Q: What does PBEsol give for AgCuAl₂Se₄ (Amm2)?
A: The mh* (harmonic average over directions) is 0.275 m_0, the shear modulus (VRH average) is 20.90 GPa, the Hill-averaged Young's modulus is 56.82 GPa, the Voigt-Reuss-Hill Poisson ratio ν_VRH is 0.359, the polycrystalline P-wave velocity is 4.374 km s⁻¹ and the polycrystalline shear wave velocity is 2.052 km s⁻¹.

Q: What does HSE06 give for Au₅In₂ (100) (C2/c) (film thickness 13.1 Å)?
A: The work function Φ is 4.5 eV.

In the lab, CsSrF3 (Pm-3m) shows a = 4.75 Å.
Q: What does HSE06 give for cubic perovskite CsSrF₃?
A: The lattice parameter a is 4.788 Å.

Q: What does r²SCAN give for Ti₂TaNi (P4/mmm)?
A: The computed band gap Eg is 0.0 eV.

Q: What does HSE12s give for TaTcIrAl (110) (F-43m) (film thickness 8.7 Å)?
A: The work function Φ is 4.6 eV.

Task: estimate the r2SCAN+SOC result for Au substituting for V in CV2 (P-3m1) (1 in 18).
Answer: substitutional energy 3.0 eV

Task: estimate the PET-MAD-S 1.6 (machine-learned potential) result for Sc₆PtTe₂ (P-62m).
Answer: ΔHf -1.0 eV atom⁻¹

Q: What does r²SCAN give for a neutral C vacancy (site 1 of 8) in Ta4MoSi3C8 (P3m1) (48-atom cell)?
A: The mean outward NN displacement Δr around the defect is -0.162 Å and the maximum displacement of a host atom from its unrelaxed position is 0.528 Å.

Q: What does OFR2 give for V_{S}× (next to 5 Cd and 1 Sn) in Cd₃SnS₄ (P4/mmm) (32 atoms/cell)?
A: The N(E) within ~0.4 eV of EF is 0.144 states/eV per atom.

Q: What does PBEsol give for GaAlN₂ (100) (Pca2₁) (film thickness 8.2 Å)?
A: The electron affinity χ is 3.6 eV.

Task: estimate the HSE06 result for Va_{Ta}× (site 1 of 2) in HfTa₂VC₃ (R3m) (28 atoms/cell).
Answer: N(E) within ~0.4 eV of EF 0.301 states/eV per atom

Task: estimate the WC result for Cu₃Al (P6₃/mmc).
Answer: N(E) within ~0.2 eV of EF 0.310 states/eV per atom

Q: What does PBEsol give for MgZnAg4Si2S8 (Amm2) (remark: doubtful)?
A: The static dielectric constant κ is 9.

Q: What does mBEEF give for VMo (111) (Fd-3m) (film thickness 10.5 Å) (remark: doubtful: it includes the strain energy of another functional's geometry)?
A: The γ_surf is 3.2 J/m².

Task: estimate the TM result for a neutral B interstitial in Ta2NbN3 (P63/mmc) (48-atom cell, from the pure elements) (remark: doubtful: it includes the strain energy of another functional's geometry).
Answer: E_f 3.0 eV

Task: estimate the LDA result for the (110) surface of Mg2Sc3Cu (P4/mmm) (9.2 Å film).
Answer: N(E) within ~0.2 eV of EF 1.241 states/eV per atom

Q: What does PBEsol give for In₂AlF₆ (C2/m)?
A: The average volume per atom is 14 Å³/atom.

Task: estimate the PBEsol result for MnFe₄Co (11-20) (P3m1) (film thickness 7.3 Å) (remark: doubtful).
Answer: magnetic moment 1.0 μ_B/atom

Task: estimate the r²SCAN result for a neutral Si vacancy (site 3 of 5) in Pt7PdGe3Si5 (Pm) (32-atom cell, from the pure elements).
Answer: E_f 1.1 eV

Q: What does BLYP give for V_{Ti}× in BaSrTiSe₄ (P2₁/m) (28-atom cell, chemical potentials of the pure elements) (remark: doubtful: it includes the strain energy of another functional's geometry)?
A: The E_f is 5.4 eV.

Q: What does r²SCAN give for a neutral Sr vacancy in SrMg5 (P4/mmm) (54-atom cell)?
A: The mean outward NN displacement Δr around the defect is -0.073 Å and the maximum displacement of a host atom from its unrelaxed position is 0.234 Å.

Task: estimate the r2SCAN+D3(BJ)-ATM result for Nb₂WMoSe₈ (P-6m2).
Answer: N(E) within ~0.4 eV of EF 0.393 states/eV per atom

Q: What does HSE06 give for the (110) surface of RbScO2 (I-42d) (4.2 Å film)?
A: The mean nearest-neighbor separation is 2.094 Å, the slab thickness between the outermost nuclei is 2.649 Å and the shortest interatomic distance is 1.823 Å.

Q: What does r²SCAN give for V_{Ta}× in Zr₃TaSi₂ (Fmm2) (36-atom cell, chemical potentials of the pure elements)?
A: The E_f is 3.9 eV.